Computed values

Ni$_2$Cu intermetallic in P$\bar{3}$m1, no. 164 by PBEsol+DMFT → max. long-lived d moment (PM state) 0.295 μB, highest instantaneous on-site magnetic moment of the d electrons 1.019 μB, quasiparticle mass renormalisation 2.185
ZrTaC$_2$ (zirconium tantalum carbide) in R$\bar{3}$m, no. 166, 1 + 1 superlattice by HSE06 → atomic volume 11.8 Å³/atom
ordered Ir$_2$Si$_{0.5}$Ge$_{0.5}$ in Pmc2$_1$, no. 26, 1 + 1 superlattice by r2SCAN → E$_{form}$ -0.30 eV atom⁻¹
FrKAu$_2$Te$_2$ (francium potassium gold telluride) in P$\bar{3}$m1, no. 164 by r2SCAN → atomic volume 34.7 Å³/atom
MnCoN$_2$ (manganese cobalt nitride) in P$\bar{4}$m2, no. 115, 4 + 4 superlattice by SevenNet-0 (machine-learned potential) → atomic volume 9.7 Å³/atom
ordered Ba$_{0.5}$Ca$_{0.5}$Pt$_2$BiSb in P2$_1$/m, no. 11, 2 + 2 superlattice by PET-MAD-S 1.6 (machine-learned potential) → bulk modulus 83 GPa
PbSi$_5$ (lead silicide) in P2$_1$/m, no. 11 by PBEsol → E$_{form}$ 0.20 eV atom⁻¹
BaAg2SbAs in I4mm, 1 + 1 superlattice by TM (remark: doubtful: it includes the strain energy of another functional's geometry) → E$_{form}$ -0.48 eV atom⁻¹
ordered Cr$_2$Mn$_3$Al$_{0.5}$In$_{0.5}$ in P4/mmm, no. 123, 1 + 1 superlattice by MACE-MPA-0 (machine-learned potential) → bulk modulus 122 GPa
MnP-type palladium monogermanide by HSE06 → E$_{form}$ -0.57 eV atom⁻¹
Y$_2$AuZn intermetallic in Pmma, no. 51 by PBEsol → E$_{form}$ -0.62 eV atom⁻¹
NiO in P42/mmc by PBEsol → atomic volume 9.6 Å³/atom [experiment: NiO (Fm-3m): volume = 9.12 Å³/atom (diffraction)]
Sc$_3$Hf intermetallic in P2$_1$/m, no. 11 by PET-OMAD-S (machine-learned potential) → E$_{form}$ 0.00 eV atom⁻¹
La$_2$AgAuO$_4$ (lanthanum silver gold oxide) in P2, no. 3, 2 + 2 superlattice by PBEsol → harmonic mean of the directional hole effective masses 0.693 mₑ
ZrVPt4Ga2 in P-3m1, 2 + 2 superlattice by PBEsol → Debye temperature Θ$_D$ from the average sound velocity 264.9 K
ordered Ba$_{0.5}$Sr$_{0.5}$O in P$\bar{6}$m2, no. 187, 1 + 1 superlattice by LMBJ → calculated E$_{gap}$ 4.26 eV